Computed values

When orthopyroxene MgGeO$_{3}$ (-1.5% biaxial strain in the (001) plane) is calculated with HSE06, the theoretical band gap is 5.1 eV. When unstrained MgGeO3 (Pbca) is measured, the optical gap is 5.68 eV (polycrystal, 295 K, diffuse reflectance).

We ran HSE06 on tetragonal Sr$_{3}$Lu$_{2}$O$_{5}$Te in P4/mmm and found that its theoretical band gap is 3.1 eV.

We ran PBEsol on orthorhombic Nb$_{3}$Cu in Cmmm and found that its theoretical band gap is 0.0 eV.

When pyrochlore-type In$_{2}$Si$_{2}$O$_{7}$ (+1.8% shear strain between [001] and [110]) is calculated with DD-r2SCANH, the theoretical band gap is 4.8 eV.

When GeBiSbTe4 in #11 is calculated with optB86b-vdW, the theoretical band gap is 0.5 eV. Experiment gives GeBiSbTe4 (trigonal, R-3m) a band gap of 0.2 eV.

When SnSi3O8 in P2/m is calculated with HSE06@PBE, the theoretical band gap is 5.1 eV.

When LiCuBi2Se4 in P2/m is calculated with PBEsol, the theoretical band gap is 0.0 eV.

We ran DD-RSH-CAM on PtHgF6 in R-3 (+1.6% uniaxial strain along [0001], other dimensions held) and found that its theoretical band gap is 6.0 eV.

When triclinic C$_{6}$H$_{6}$Br$_{2}$N$_{2}$O in P$\bar{1}$ (on the lattice of C6H6I2N2O) is calculated with DD-RSH-CAM, the theoretical band gap is 5.9 eV.

When monoclinic Ga$_{2}$As$_{2}$Se$_{3}$Te$_{3}$ in P2/m is calculated with r2SCAN+D3(BJ), the theoretical band gap is 0.0 eV.

When C10H8Br2F2N2Pd in P-1 (at 0.5 GPa) is calculated with r2SCAN+rVV10, the theoretical band gap is 2.3 eV.

When tetragonal CsRbK$_{2}$Sr$_{4}$Bi$_{4}$ in I4mm is calculated with LDA, the theoretical band gap is 0.4 eV.

When high-pressure clinoenstatite (MgSiO$_{3}$) (+2% biaxial strain in the (100) plane, other dimensions held) is calculated with HSE06, the theoretical band gap is 6.3 eV. In experiments on unstrained MgSiO3 (enstatite, Pbca), the band gap is 8.8 eV (300 K, normal-incidence specular reflectance).

When cubic CuSnBi in P$\bar{4}$3m is calculated with TM, the theoretical band gap is 0.0 eV.

We ran HSE06 on monoclinic BaAs$_{3}$ in C2/m (+2% uniaxial strain along [001]) and found that its theoretical band gap is 0.0 eV.

We ran r2SCAN50 on trigonal Sr$_{2}$SnTe$_{3}$ in P$\bar{3}$m1 and found that its theoretical band gap is 3.7 eV.

We ran GW (G0W0 from HSE06) on Hf2Ni2GaBi in P-4m2 and found that its theoretical band gap is 0.7 eV.

We ran r2SCAN on BeHg2Te3 in Cmc21 and found that its theoretical band gap is 0.8 eV.

When cubic RhAl in P2$_{1}$3 (on the lattice of PdAl) is calculated with MS2, the theoretical band gap is 0.0 eV.

We ran HSE06 on tetragonal BaCrO$_{4}$ in I4$_{1}$/a (at 2.5 GPa) and found that its theoretical band gap is 4.1 eV. When BaCrO4 (Pnma) at ambient pressure is measured, the band gap is 2.63 eV (powder, UV-visible diffuse reflectance).

When Nb2WVS8 in Pmm2 is calculated with HSE06+D3(BJ), the theoretical band gap is 0.0 eV.

We ran PBEsol on Ti2ZnN in P63/mmc (+2% biaxial strain in the (0001) plane, other dimensions held) and found that its theoretical band gap is 0.0 eV.

When Sn2Si5C in I-4 is calculated with LMBJ, the theoretical band gap is 0.8 eV.

We ran LAK on TiTa7 in P4/mmm (+2% uniaxial strain along [001]) and found that its theoretical band gap is 0.0 eV.

When rhombohedral In$_{2}$CO in R$\bar{3}$m (+1.6% biaxial strain in the (0001) plane) is calculated with HSE06, the theoretical band gap is 0.0 eV.

When trigonal PdAuAl$_{2}$ in P$\bar{3}$m1 is calculated with HSE06, the theoretical band gap is 0.0 eV.

We ran HSE06 on orthorhombic KMg$_{2}$F$_{5}$ in Immm (on the lattice of KCd2F5) and found that its theoretical band gap is 7.4 eV.

When NiAu4Cu3 in Pmmm is calculated with HISS (remark: doubtful: it relaxed to a cell whose proportions differ from the given one's by over 8%), the theoretical band gap is 0.0 eV.

When orthorhombic Ca$_{2}$LaPt$_{2}$PdCd$_{3}$ in Amm2 is calculated with HSE06, the theoretical band gap is 0.0 eV.

When rhombohedral Co$_{2}$NiAl$_{4}$ in R$\bar{3}$m is calculated with PBEsol, the theoretical band gap is 0.0 eV.

When Hg2GeSiP4 in I-4 is calculated with PBEsol, the theoretical band gap is 0.6 eV.

When tetragonal CrNi$_{6}$Sn in P4/mmm is calculated with AM05, the theoretical band gap is 0.0 eV.